Relaxed structures from a DFT study of B on Zn's site in ZnTe (F-43m)

They can include metastable forms, forms that only their symmetry keeps from distorting, and reference structures, such as a clean host or a free molecule. Many lattices were held, and may come from another functional.

A supercell with the defect (1 B, 32 Te and 31 Zn atoms, charge +1), relaxed in r2SCAN:
64
Lattice="0 12.228 0 -12.228 0 0 0 0 12.228" pbc="T T T"
Zn -6.117 -0.001 0.002
Zn -3.023 3.016 0.043
Zn -6.116 6.113 0.002
Zn -0.001 6.111 0.002
Zn -9.212 9.205 0.043
B -0.003 12.226 0.002
Te -10.866 1.363 1.36
Te -1.361 10.869 1.36
Te -4.596 1.531 1.527
Te -7.674 4.555 1.513
Te -1.527 4.597 1.526
Te -10.698 7.634 1.527
Te -4.552 7.677 1.514
Te -7.632 10.701 1.526
Zn -3.025 0.039 3.023
Zn -0.044 3.017 3.022
Zn -12.19 9.206 3.021
Zn -9.212 12.183 3.022
Zn -6.129 3.062 3.065
Zn -9.168 6.099 3.065
Zn -3.064 6.123 3.063
Zn -6.107 9.164 3.064
Te -7.673 1.516 4.55
Te -1.527 1.53 4.594
Te -10.712 4.554 4.551
Te -4.584 4.588 4.584
Te -7.642 7.644 4.584
Te -1.513 7.676 4.55
Te -10.699 10.7 4.595
Te -4.552 10.714 4.551
Zn -0.001 -0.001 6.116
Zn -9.165 3.06 6.102
Zn -3.065 3.06 6.127
Zn -6.114 6.114 6.116
Zn -0.001 6.112 6.116
Zn -9.168 9.163 6.13
Zn -3.062 9.163 6.103
Zn -6.116 12.226 6.117
Te -10.698 1.532 7.63
Te -7.64 4.589 7.639
Te -4.582 7.645 7.641
Te -1.527 10.702 7.63
Te -4.551 1.517 7.673
Te -1.513 4.554 7.673
Te -10.712 7.677 7.674
Te -7.674 10.715 7.674
Zn -9.212 0.04 9.21
Zn -12.191 3.016 9.211
Zn -6.104 3.061 9.166
Zn -9.167 6.124 9.167
Zn -3.063 6.099 9.168
Zn -6.126 9.164 9.168
Zn -0.045 9.207 9.211
Zn -3.023 12.184 9.211
Te -7.631 1.531 10.697
Te -10.698 4.597 10.697
Te -4.551 4.555 10.711
Te -1.527 7.634 10.699
Te -7.673 7.677 10.711
Te -4.595 10.702 10.699
Te -1.361 1.362 10.864
Te -10.866 10.868 10.864
Zn -9.212 3.017 12.19
Zn -3.023 9.206 12.19

A supercell with the defect (1 B, 108 Te and 107 Zn atoms, charge +1), relaxed in r2SCAN:
216
Lattice="0 18.342 0 -18.342 0 0 0 0 18.342" pbc="T T T"
Zn -12.209 0.001 -0.002
Zn -6.14 0.001 0.001
B 0 0.001 -0.001
Zn -3.017 3.013 0.047
Zn -9.172 3.058 0
Zn -12.255 6.086 0.001
Zn 0 6.135 -0.001
Zn -15.283 9.17 0
Zn -9.171 9.171 0
Zn -3.058 9.17 0
Zn 0 12.203 0.001
Zn -12.255 12.252 -0.002
Zn -6.089 12.253 0
Zn -15.33 15.326 0.045
Zn -9.172 15.283 0
Te -16.984 1.357 1.359
Te -1.359 16.985 1.358
Te -10.697 1.53 1.529
Te -4.6 1.525 1.527
Te -13.806 4.535 1.517
Te -7.641 4.584 1.526
Te -1.526 4.597 1.525
Te -16.811 7.645 1.53
Te -10.713 7.629 1.52
Te -4.585 7.639 1.525
Te -13.759 10.702 1.527
Te -7.629 10.712 1.521
Te -1.531 10.696 1.531
Te -16.818 13.744 1.526
Te -10.703 13.757 1.526
Te -4.537 13.805 1.517
Te -13.745 16.815 1.525
Te -7.646 16.811 1.531
Zn -3.016 0.045 3.016
Zn -0.046 3.014 3.016
Zn -18.299 15.328 3.014
Zn -15.327 18.293 3.017
Zn -9.172 0 3.059
Zn -12.235 3.053 3.054
Zn -6.124 3.066 3.066
Zn -15.288 6.105 3.054
Zn -9.174 6.116 3.055
Zn -3.065 6.122 3.064
Zn -12.226 9.168 3.055
Zn -6.114 9.174 3.055
Zn 0 9.17 3.059
Zn -15.278 12.219 3.067
Zn -9.168 12.227 3.055
Zn -3.053 12.237 3.053
Zn -12.222 15.275 3.066
Zn -6.105 15.289 3.053
Te -13.806 1.518 4.535
Te -16.824 4.536 4.535
Te -1.517 13.806 4.536
Te -4.537 16.825 4.536
Te -7.642 1.527 4.584
Te -1.527 1.525 4.599
Te -10.706 4.58 4.579
Te -4.586 4.587 4.585
Te -13.762 7.635 4.579
Te -7.642 7.643 4.582
Te -1.527 7.64 4.583
Te -16.816 10.701 4.585
Te -10.699 10.7 4.582
Te -4.579 10.707 4.579
Te -13.757 13.755 4.587
Te -7.635 13.763 4.579
Te -16.817 16.815 4.598
Te -10.703 16.815 4.583
Zn -12.256 0.001 6.087
Zn -6.09 -0.001 6.088
Zn -0.001 -0.002 6.138
Zn -15.288 3.053 6.105
Zn -9.175 3.055 6.116
Zn -3.066 3.066 6.123
Zn -12.229 6.113 6.113
Zn -6.116 6.117 6.117
Zn 0.002 6.088 6.088
Zn -15.286 9.167 6.116
Zn -9.171 9.171 6.114
Zn -3.055 9.174 6.115
Zn -12.225 12.226 6.117
Zn -6.113 12.23 6.113
Zn -0.002 12.253 6.089
Zn -15.278 15.275 6.124
Zn -9.168 15.287 6.115
Zn -3.053 15.289 6.105
Te -16.811 1.531 7.645
Te -10.713 1.52 7.629
Te -4.585 1.526 7.64
Te -13.762 4.58 7.634
Te -7.642 4.583 7.643
Te -1.526 4.584 7.64
Te -16.82 7.63 7.629
Te -10.7 7.642 7.641
Te -4.582 7.643 7.643
Te -13.759 10.699 7.643
Te -7.64 10.701 7.641
Te -1.521 10.712 7.63
Te -16.816 13.757 7.641
Te -10.699 13.76 7.643
Te -4.579 13.763 7.635
Te -13.758 16.815 7.64
Te -7.63 16.821 7.63
Te -1.531 16.811 7.646
Zn -15.283 0 9.171
Zn -9.171 0.001 9.172
Zn -3.059 0 9.171
Zn -12.226 3.055 9.167
Zn -6.115 3.055 9.175
Zn 0 3.059 9.171
Zn -15.286 6.115 9.167
Zn -9.17 6.114 9.171
Zn -3.055 6.115 9.175
Zn -12.227 9.171 9.171
Zn -6.113 9.171 9.171
Zn 0.001 9.171 9.172
Zn -15.286 12.227 9.176
Zn -9.17 12.228 9.171
Zn -3.055 12.227 9.168
Zn -12.227 15.287 9.175
Zn -6.114 15.288 9.168
Zn 0 15.283 9.171
Te -13.758 1.527 10.701
Te -7.629 1.521 10.713
Te -1.53 1.531 10.696
Te -16.815 4.585 10.701
Te -10.698 4.583 10.698
Te -4.578 4.579 10.707
Te -13.759 7.644 10.699
Te -7.64 7.642 10.701
Te -1.521 7.63 10.712
Te -16.82 10.713 10.713
Te -10.7 10.702 10.701
Te -4.582 10.7 10.699
Te -13.762 13.763 10.707
Te -7.642 13.76 10.699
Te -1.526 13.758 10.701
Te -16.81 16.811 10.696
Te -10.712 16.822 10.713
Te -4.584 16.816 10.702
Zn -18.34 0 12.204
Zn -15.276 3.066 12.219
Zn -9.167 3.055 12.227
Zn -3.053 3.052 12.238
Zn -12.225 6.117 12.225
Zn -6.112 6.113 12.23
Zn -15.286 9.175 12.228
Zn -9.17 9.171 12.228
Zn -3.054 9.168 12.228
Zn -12.228 12.23 12.23
Zn -6.116 12.226 12.226
Zn -15.289 15.288 12.237
Zn -9.174 15.288 12.228
Zn -3.063 15.278 12.22
Zn -12.256 -0.001 12.254
Zn -6.089 0 12.255
Zn -0.001 6.089 12.253
Zn 0.001 12.254 12.254
Te -16.817 1.527 13.743
Te -1.525 16.818 13.743
Te -10.701 1.526 13.757
Te -4.536 1.517 13.806
Te -1.518 4.536 13.806
Te -13.755 4.587 13.755
Te -7.635 4.58 13.762
Te -16.815 7.641 13.757
Te -10.699 7.643 13.759
Te -4.578 7.635 13.763
Te -13.762 10.708 13.763
Te -7.642 10.7 13.76
Te -1.525 10.702 13.758
Te -16.825 13.807 13.806
Te -10.707 13.764 13.763
Te -4.584 13.756 13.756
Te -13.807 16.825 13.806
Te -7.64 16.815 13.759
Zn -15.33 0.045 15.326
Zn -9.171 0 15.284
Zn -18.301 3.013 15.328
Zn -12.22 3.065 15.276
Zn -6.106 3.053 15.289
Zn -15.277 6.121 15.277
Zn -9.168 6.115 15.287
Zn -3.053 6.105 15.29
Zn -12.227 9.174 15.287
Zn -6.114 9.168 15.288
Zn 0.001 9.171 15.284
Zn -15.289 12.237 15.289
Zn -9.174 12.227 15.288
Zn -3.063 12.22 15.278
Zn -12.237 15.289 15.29
Zn -6.12 15.275 15.277
Zn -0.048 15.327 15.327
Zn -3.018 18.294 15.327
Te -13.746 1.527 16.814
Te -7.646 1.532 16.811
Te -4.536 4.535 16.825
Te -16.816 4.596 16.815
Te -10.701 4.584 16.815
Te -13.758 7.64 16.815
Te -7.63 7.63 16.82
Te -1.53 7.646 16.811
Te -16.81 10.697 16.811
Te -10.712 10.712 16.82
Te -4.583 10.702 16.815
Te -1.526 13.744 16.818
Te -13.807 13.807 16.824
Te -7.64 13.758 16.815
Te -10.697 16.812 16.811
Te -4.599 16.816 16.818
Te -1.361 1.357 16.983
Te -16.985 16.984 16.983
Zn -15.329 3.013 18.299
Zn -6.091 6.086 18.339
Zn -3.015 15.328 18.299

A supercell with the defect (1 B, 32 Te and 31 Zn atoms, charge +1), relaxed in HSE06 with r2SCAN's correction to the forces for the k-mesh:
64
Lattice="0 12.2754 0 -12.2754 0 0 0 0 12.2754" pbc="T T T"
Zn -3.031 3.026 0.047
Zn -6.139 6.137 0.002
Zn -0.003 6.135 0.002
Zn -9.249 9.244 0.047
Zn -6.141 12.273 0.002
B -0.001 12.274 0.001
Te -10.923 1.353 1.35
Te -1.35 10.925 1.35
Te -4.614 1.536 1.533
Te -7.706 4.57 1.516
Te -1.534 4.615 1.534
Te -10.74 7.661 1.533
Te -4.567 7.709 1.516
Te -7.661 10.742 1.534
Zn -3.03 0.043 3.029
Zn -0.047 3.026 3.03
Zn -12.232 9.245 3.03
Zn -9.25 12.229 3.031
Zn -6.154 3.074 3.077
Zn -9.202 6.121 3.076
Zn -3.078 6.151 3.077
Zn -6.124 9.199 3.077
Te -7.706 1.519 4.567
Te -1.534 1.536 4.613
Te -10.756 4.57 4.567
Te -4.603 4.605 4.602
Te -7.671 7.674 4.601
Te -1.517 7.708 4.567
Te -10.74 10.742 4.613
Te -4.567 10.759 4.567
Zn -9.202 3.073 6.124
Zn -6.141 6.136 6.139
Zn -0.002 6.136 6.139
Zn -3.078 9.198 6.124
Zn -6.14 12.273 6.139
Zn -0.003 12.273 6.14
Zn -3.077 3.074 6.154
Zn -9.202 9.199 6.154
Te -10.74 1.536 7.659
Te -4.568 1.52 7.705
Te -7.672 4.605 7.671
Te -1.517 4.57 7.705
Te -10.756 7.709 7.705
Te -4.603 7.673 7.67
Te -1.535 10.742 7.66
Te -7.706 10.759 7.706
Zn -9.248 0.044 9.248
Zn -12.233 3.027 9.249
Zn -6.124 3.074 9.201
Zn -3.078 6.121 9.201
Zn -9.202 6.151 9.202
Zn -6.154 9.199 9.202
Zn -0.047 9.245 9.249
Zn -3.031 12.229 9.249
Te -7.66 1.536 10.739
Te -10.74 4.616 10.739
Te -1.534 7.662 10.739
Te -4.614 10.742 10.74
Te -4.567 4.57 10.756
Te -7.706 7.708 10.756
Te -1.351 1.353 10.923
Te -10.923 10.925 10.923
Zn -9.249 3.027 12.231
Zn -3.03 9.246 12.232

A supercell with the defect (1 B, 32 Te and 31 Zn atoms, charge +1), relaxed in PBEsol with r2SCAN's correction to the forces for the k-mesh:
64
Lattice="0 12.1413 0 -12.1413 0 0 0 0 12.1413" pbc="T T T"
B -0.001 -0.001 0.001
Zn -2.998 2.993 0.041
Zn -6.073 6.069 0
Zn -0.002 6.067 0.001
Zn -9.149 9.143 0.042
Zn -6.074 12.14 0.002
Te -1.349 10.792 1.349
Te -10.787 1.354 1.351
Te -4.563 1.519 1.517
Te -7.619 4.522 1.501
Te -1.517 4.565 1.517
Te -10.623 7.578 1.517
Te -4.519 7.623 1.501
Te -7.576 10.625 1.517
Zn -2.998 0.035 2.998
Zn -6.085 3.039 3.043
Zn -0.041 2.992 2.998
Zn -9.102 6.056 3.043
Zn -3.044 6.081 3.044
Zn -12.105 9.144 2.997
Zn -6.061 9.098 3.043
Zn -9.149 12.1 2.998
Te -7.62 1.505 4.518
Te -10.637 4.522 4.518
Te -1.502 7.622 4.519
Te -4.519 10.64 4.519
Te -1.517 1.519 4.563
Te -4.552 4.555 4.552
Te -7.587 7.59 4.551
Te -10.623 10.624 4.563
Zn -6.073 0 6.072
Zn -9.102 3.039 6.059
Zn -3.043 3.04 6.085
Zn -6.074 6.068 6.072
Zn -0.001 6.069 6.072
Zn -9.102 9.098 6.085
Zn -3.044 9.097 6.06
Zn -0.002 12.139 6.074
Te -10.622 1.52 7.576
Te -4.518 1.505 7.619
Te -1.502 4.522 7.619
Te -7.587 4.555 7.586
Te -10.637 7.624 7.62
Te -4.553 7.589 7.586
Te -7.619 10.64 7.619
Te -1.517 10.624 7.576
Zn -9.147 0.036 9.147
Zn -12.107 2.994 9.148
Zn -6.059 3.04 9.101
Zn -9.102 6.082 9.102
Zn -3.044 6.057 9.101
Zn -6.085 9.098 9.102
Zn -0.042 9.144 9.149
Zn -2.999 12.101 9.149
Te -7.575 1.521 10.621
Te -4.518 4.522 10.636
Te -10.621 4.566 10.621
Te -7.62 7.624 10.636
Te -1.518 7.578 10.622
Te -4.563 10.624 10.623
Te -1.352 1.354 10.787
Te -10.788 10.79 10.788
Zn -9.148 2.994 12.106
Zn -2.997 9.144 12.106
